First-principles data

| Compound | Symmetry | System | observed | Theory | Remark | Result |
|---|---|---|---|---|---|---|
| ScGd$_{3}$O$_{6}$ | Cmc2$_{1}$ | - | - | r2SCAN meta-GGA | the magnetic order is undecided | largest atomic moment 6.86 μB; magnetisation 0.00 T; lead of parallel spins over the best other order -4 meV per magnetic atom |
| TaCsTeO$_{6}$ | Imma | V$_{\mathrm{O}}$ (q = 0) center | - | r2SCAN meta-GGA | - | change of the net moment by a vacancy 0.00 μB |
| RbSmS2 | R-3m | - | volume 28.34 Å³/atom (293 K, diffraction) | r2SCAN meta-GGA | - | volume 29 Å³ per atom |
| LaTlSi$_{2}$O$_{6}$ | C2/c | - | - | r2SCAN meta-GGA | - | net moment 0.0 μB per atom |
| WSc$_{2}$B$_{3}$ | Cmcm | - | - | r2SCAN meta-GGA | - | shear modulus 150 GPa; Young's modulus 355 GPa |
| omega-phase titanium | - | - | - | r2SCAN meta-GGA | the magnetic order is undecided | largest atomic moment 0.46 μB; magnetisation 0.05 T; size of the spin polarisation at Fermi level 9 %; lead of parallel spins over the best other order -1 meV per magnetic atom |
| Zr$_{8}$Hf$_{8}$C$_{12}$F$_{9}$ | P$\bar{3}$m1 | - | - | r2SCAN meta-GGA | - | shear modulus 77 GPa; Young's modulus 192 GPa |
| HeSc$_{2}$Hf$_{3}$N$_{6}$ | C2/m | - | - | r2SCAN meta-GGA | - | energy of formation -1.7 eV per atom |
| Ti$_{9}$Sc$_{4}$C$_{11}$ | C2/m | - | - | r2SCAN meta-GGA | - | magnetisation 0.04 T; size of the spin polarisation at Fermi level 32 % |
| PdBa$_{2}$Ge$_{2}$Si | Pmm2 | - | - | r²SCAN+rVV10 | - | density 5.82 g/cm³; energy above competing phases 43 meV/atom; cohesive energy 4.33 eV/atom; states at Fermi level 0.41 per eV per atom |
| Rh$_{2}$Os$_{3}$NiTa$_{2}$ | P$\bar{4}$m2 | - | - | r2SCAN meta-GGA | - | bulk modulus 311 GPa |
| Mn$_{6}$HgO$_{13}$ | P$\bar{1}$ | - | - | r²SCAN+U | - | energy of formation -1.7 eV per atom |